Calculations on zircon-type hafnium silicate with DFT (LDA) yield an atomic volume of 10.5 Å^3/atom. Measurements on it find a volume of 10.73 Å³/atom (diffraction). Calculations on alpha-magnesium antimonide with DFT-PBE yield an atomic volume of 27.0 Å^3/atom. In the lab, it shows a volume of 26.18 Å³/atom (diffraction). Calculations on brucite MgH₂O₂ (No. 164) (at 1.5 GPa) with r²SCAN+D3(BJ) yield an atomic volume of 7.5 Å^3/atom. In experiments on MgH2O2 (P-3m1) at ambient pressure, the volume is 8.20 Å³/atom (diffraction). Calculations on cubic Ga₂Au (No. 225) (-1.5% biaxial strain in the (001) plane) with DFT-PBEsol yield an atomic volume of 18.6 Å^3/atom. Measurements on unstrained Ga2Au (Fm-3m) find a volume of 18.57 Å³/atom (diffraction). Calculations on fluorite-type titanium hydride with MS2 yield an atomic volume of 7.1 Å^3/atom. As measured, TiH2 (Fm-3m) has a volume of 7.42 Å³/atom (diffraction). Calculations on L12 Ir₃Ta (No. 221) with DFT-r2SCAN yield an atomic volume of 14.9 Å^3/atom. Experimentally, Ir3Ta (Pm-3m) has a volume of 14.70 Å³/atom (diffraction). With DFT-PBE, we obtain for CuAu-type IrNb an atomic volume of 16.1 Å^3/atom. In the lab, IrNb (P4/mmm) shows a volume of 15.67 Å³/atom (diffraction). Calculations on K (Im-3m) with DFT-r2SCAN yield an atomic volume of 76.5 Å^3/atom. Measurements on it find a volume of 72.23 Å³/atom (78 K, diffraction).